First-principles data

compound, symmetry, case, method, remark, result, expt.
NaAgCl2, P4/mmm, +1.6% biaxial strain in the (110) plane, GGA-PBEsol, -, strain normal to the (110) plane -1.249 %, -
MoN2Ta, P-6m2, -, SCAN, -, volume 10.4 Å³ per atom, -
Al4As4In3P3, R3m, under 4.5 GPa pressure, PBE+D3(BJ), -, hole mass (harmonic mean over directions) 0.292 m_e, -
Li2NbO6Ta, R3, -, PET-MAD-S 1.6 (machine-learned potential), -, volume 10.5 Å³ per atom, -
HfO8Ti3, C222, under 4 GPa pressure, GFN1-xTB (tight binding), doubtful, mean electron mass 1.10 electron masses, -
GaInP2, R3m, "+2% equibiaxial strain in (0001), other strain components zero", GGA-PBE, -, "hole mass (harmonic mean over directions) 0.130 m_e; energy relative to the unstrained cell 8.685 meV/atom; mean in-plane stress, positive in tension 2.903 GPa", -
AgGe2NiO6, C2/c, -, PBE+U, -, energy of formation -1.57 eV per atom, -
LaAl2BiO6, R32, -, r2SCAN meta-GGA, -, volume 10.8 Å³ per atom, -
HfNi6Ta, P-6m2, +1% isotropic strain within the (11-20) plane, PW91, -, density of states within about 0.2 eV of the Fermi level 0.463 states/eV per atom, -
Hf3AuZn2, P-3m1, +3% uniaxial strain along [0001], PET-MAD-S 1.6 (machine-learned potential), -, "energy relative to the unstrained cell 4.126 meV/atom; uniaxial stress, positive in tension 2.234 GPa", -
Al3Ba3LaO12Ta, Amm2, -, GGA-PBEsol, -, volume 12.1 Å³ per atom, -
CuIn, R-3m, under 5 GPa pressure, DFT-LDA, -, density of states within about 0.2 eV of the Fermi level 0.337 states/eV per atom; mean Fermi velocity 12.27 10⁵ m/s, -
8H-silicon carbide, P63mc, -, PET-OMat-S (machine-learned potential), -, volume 10.5 Å³ per atom, "volume = 10.34 Å³/atom (8-layer polytype, diffraction)"
O6Sc2SrTi, R32, in the BaSc2TiO6 lattice, r2SCAN meta-GGA, -, mean electron mass 1.20 electron masses, -
BiGa3Al2N6, P3m1, -, GGA-PBE, -, volume 12.6 Å³ per atom, -
HfNb2O8Zr, Amm2, +1% isotropic strain within the (001) plane, PET-MAD-S 1.6 (machine-learned potential), -, "energy relative to the unstrained cell 3.832 meV/atom; mean in-plane stress, positive in tension 5.637 GPa", -